| Compound | Symmetry | Case | Theory | Remark | Result | experiment |
|---|---|---|---|---|---|---|
| GaSb₃Se₄Te₂ | #160 | +0.8% biaxial strain in the (0001) plane | HSE06 hybrid DFT | - | computed band gap 0.21 eV | - |
| Ba₂CN₂F₂ | #164 | - | DFT (PBEsol) | - | static dielectric constant 8.3 | - |
| V₂LuLaO₈ | #119 | +0.5% biaxial strain in the (001) plane | r2SCAN meta-GGA | without LO-TO splitting | highest zone-center phonon frequency 909 cm-1 | - |
| PbAg₂S₃ | #36 | - | DFT (PBEsol) | - | density 5.851 g/cm³; mean distance to the nearest neighbour 2.485 Å; lattice constant a 12.37 Å; lattice constant b 7.079 Å; lattice constant c 6.730 Å; mean distance from the Pb site to its 4 nearest neighbours 2.573 Å | - |
| MgZnO2 | P-4m2 | -4.5% biaxial strain in the (001) plane, other dimensions held | HSE06 hybrid DFT | - | computed smallest direct gap 3.666 eV | MgZnO2 (alloy, P63mc): band gap 4.5 eV (film) |
| Mo₃RuCN | #44 | - | DFT (PBEsol) | - | longitudinal speed of sound in a polycrystal 6.697 km/s; transverse speed of sound in a polycrystal 3.296 km/s; elastic Debye temperature 483.3 K | - |
| In2BAs2Sb | Imm2 | - | GW (G0W0 from r2SCAN) | - | computed band gap 0.69 eV | - |
| ScYTe | #129 | - | rSCAN | doubtful: the average over energy may be far from the value at the Fermi level itself, and can even change the other way | density of states within about 0.2 eV of the Fermi level 0.883 states/eV per atom | - |
| Al₉Cu₂Sr | #191 | - | r2SCAN meta-GGA | - | density 3.494 g/cm³; mean distance to the nearest neighbour 2.558 Å; lattice constant a 8.010 Å; lattice constant c 3.914 Å; mean distance from the Cu site to its 9 nearest neighbours 2.507 Å | - |
| HfNbW2C4 | Pmm2 | - | PET-OMAD-S (machine-learned potential) | - | formation energy -0.34 eV/atom | - |
| VTa2 | P-3m1 | - | r2SCAN meta-GGA | - | phonon-limited resistivity at 300 K 30.2 μΩ cm | - |
| TiZr₄NbN₆ | #99 | - | r2SCAN+D3(BJ)-ATM | - | density of states within about 0.4 eV of the Fermi level 0.363 states/eV per atom | - |
| PtIr₃Nd₂ | #166 | - | DFT (PBEsol) | - | formation energy -0.79 eV/atom | - |
| Tl2FBr | R-3m | - | r2SCAN meta-GGA | - | hole mass (harmonic mean over directions) 0.369 m_e | - |
| Zn₅S₂SeTe₂ | #119 | - | HLE17 | - | mean electron effective mass 0.18 m_e | - |
| TiHgCu₂Te₄ | #121 | - | DFT-LDA | without LO-TO splitting | highest zone-center phonon frequency 292 cm-1 | - |
| Ru₂ZrSi | #225 | -2% uniaxial strain along [001] | evGW0@r2SCAN | - | computed smallest direct gap 0.853 eV | - |
| Zn₂MgSSe₂ | #119 | +2% biaxial strain in the (100) plane | N12-SX | - | computed band gap 2.95 eV | - |
| Be₂Li₃NaTe₂S₂ | #8 | - | r2SCAN meta-GGA | doubtful | hole mass (harmonic mean over directions) 0.597 m_e | - |
| TaPt2Se4Te2 | C2/m | - | rVV10 | - | formation energy -0.29 eV/atom | - |
| B5P3NSb | R3m | - | GFN1-xTB (tight binding) | - | computed band gap 0.00 eV | - |
| MgRbSbCl₆ | #149 | - | DFT (PBEsol) | - | formation energy -1.53 eV/atom | - |
| MoTi₂Si₆ | #21 | - | r2SCAN meta-GGA | - | formation energy -0.51 eV/atom | - |
| CuGeF₆ | #2 | -1.5% biaxial strain in the (001) plane, other dimensions held | sX-LDA | - | computed band gap 7.66 eV | - |
| Cu2Sb-type MnGeAl | #129 | - | MACE-MPA-0 (machine-learned potential) | without LO-TO splitting | highest zone-center phonon frequency 225 cm-1 | - |
| Ni₂PdPtSi₂ | #99 | +0.8% uniaxial strain along [001] | DFT-LDA | - | volume 12.3 Å³/atom | - |
| AgPdPtSb | #216 | - | HSE06 hybrid DFT | - | computed band gap 0.00 eV | - |
| InYS₃ | #36 | - | HSE06+D3(BJ) | - | volume 24.8 Å³/atom | - |
| Sc₂SeS | #194 | - | MACE-MPA-0 (machine-learned potential) | - | lowest optical phonon at the zone centre (negative if imaginary) 85.87 cm⁻¹ | - |
| K2Mg2PSb | P4mm | - | TPSS | doubtful | hole mass (harmonic mean over directions) 0.593 m_e | - |
| IrGe₂ | #225 | - | PET-OMat-S (machine-learned potential) | without LO-TO splitting | highest zone-center phonon frequency 173 cm-1 | - |
| Zn₃CuCa₂ | #166 | - | r2SCAN meta-GGA | - | density 4.967 g/cm³; mean distance to the nearest neighbour 2.869 Å; lattice constant a 5.420 Å; lattice constant c 13.40 Å; mean distance from the Cu site to its 6 nearest neighbours 2.726 Å | - |